cubic Au2NiAg (space group F-43m, cubic), constrained to the Cu2NiAg lattice | DFT (PBEsol) | net magnetic moment 0.00 μB/atom
orthorhombic Mg2ZnSe2S (space group Cmc2_1, orthorhombic) | DFT (r2SCAN) | volume 23.8 Å³/atom
cotunnite (PbCl2) (space group Pnma) | HSE06@PBE | calculated band gap 4.76 eV; vs measured: band gap = 4.86 eV (probably a direct gap, at an unstated temperature, from optical spectra, on microcrystals embedded in NaCl)
hexagonal YRu3Si2 (space group P6/mmm, hexagonal), -3% biaxial strain in (0001), no Poisson relaxation | DFT (PBE) | calculated band gap 0.00 eV
monoclinic Li2ScTaS4 (space group P2/m, monoclinic), uniaxial strain ∥ [010]: +3% | DFT (PBE) | lattice constant a 6.091 Å | lattice constant b 3.600 Å | lattice constant c 6.275 Å | density 4.441 g/cm³ | mean distance to the nearest neighbour 2.548 Å | shortest distance from Li to its first shell of neighbours 2.557 Å
cubic PtInSn (space group F-43m, cubic) | DFT (PBEsol) | lattice constant a 6.403 Å | density 10.84 g/cm³ | mean distance to the nearest neighbour 2.773 Å | shortest distance from In to its first shell of neighbours 2.773 Å | longest distance from In to its first shell of neighbours 2.773 Å
cubic Ir3Ge7 (space group Im-3m, cubic), uniaxial strain ∥ [001]: -0.5% | DFT (r2SCAN) | volume 16.5 Å³/atom
GeS, free-standing 2D crystal, ε = +1.5% along the shortest lattice translation, zero transverse strain | HSE06@PBE | electron affinity 3.05 eV
α-NiS, +2.4% biaxial strain parallel to (11-20) | DFT (PBE) (remark: doubtful) | mean Fermi velocity 3.290 10⁵ m/s
hexagonal W3MoSe8 (space group P-6m2, hexagonal), uniaxial strain ∥ [11-20]: +2% | rev-vdW-DF2 | volume 20.8 Å³/atom
Cu2In2S3Se (space group C2), -1.5% biaxial strain in the (001) plane, other dimensions held | SevenNet-l3i5 (machine-learned potential) | energy relative to the unstrained cell 4.540 meV/atom | mean in-plane stress, positive in tension -2.215 GPa
CsCl-type LiCl | PBE+D3 (remark: doubtful: it includes the strain energy of another functional's geometry) | energy relative to the rocksalt structure 288.1 meV/atom
orthorhombic SnGeSeTe (space group Pmn2_1, orthorhombic), +3% biaxial strain parallel to (010) | GLLB-SC | hole mass (harmonic mean over directions) 0.319 m_e
pyrite CoS2, P = 1.5 GPa | DFT (PBEsol) | net magnetic moment 0.26 μB/atom; vs measured: CoS2 (cubic pyrite, Pa-3) at ambient pressure: saturation moment per atom = 0.3167 μB (single crystal, 2 K, SQUID magnetometry)
trigonal Hf2ZrCN2 (space group P-3m1, trigonal), uniaxial strain ∥ [0001]: +2% | DFT (PBEsol) | calculated band gap 0.00 eV
tetragonal MgZnO2 (space group I4_1/amd, tetragonal) | HSE06@PBE | calculated smallest direct gap 4.768 eV; vs measured: MgZnO2 (alloy, P63mc): band gap = 4.5 eV (film)
tetragonal Sr3HfTi2O9 (space group P4/mmm, tetragonal), P = 2.5 GPa | vdW-DF | mean electron effective mass 0.64 m_e
rhombohedral AlBN2 (space group R3m, rhombohedral), uniaxial ε_[0001] = +1%, ε⊥ = 0 | HSE06@PBE | calculated band gap 4.40 eV
orthorhombic CaCdAsI (space group Pmm2, orthorhombic) | MACE-MPA-0 (machine-learned potential) | bulk modulus 24 GPa
rhombohedral KInPI (space group R3m, rhombohedral) | PET-OMat-S (machine-learned potential) | elastic constant C11 10.86 GPa | elastic constant C12 68.03 GPa | elastic constant C13 10.24 GPa | elastic constant C33 44.77 GPa | elastic constant C44 -38.30 GPa
rhombohedral Ti3VC2N2 (space group R-3m, rhombohedral), uniaxial strain ∥ [0001]: +0.8% | PET-OMAD-S (machine-learned potential) | volume 9.3 Å³/atom
SnGeSi2O8 (space group Pmmm) | DFT (r2SCAN) | formation energy -2.22 eV/atom
trigonal Pt2Re2SeTe7 (space group P3m1, trigonal) | DFT (LDA) | density of states within about 0.4 eV of the Fermi level 0.603 states/eV per atom
tetragonal Na5NiSO2 (space group P4/mmm, tetragonal), -2% biaxial strain parallel to (100) | DFT (PBEsol) | lattice constant c 7.833 Å | density 2.457 g/cm³ | mean distance to the nearest neighbour 2.162 Å | shortest distance from S to its first shell of neighbours 2.955 Å | longest distance from S to its first shell of neighbours 3.203 Å | strain normal to the (100) plane 0.892 %; vs measured: unstrained Na5NiSO2 (P4/mmm): a = 4.582, c = 8.141 Å (diffraction)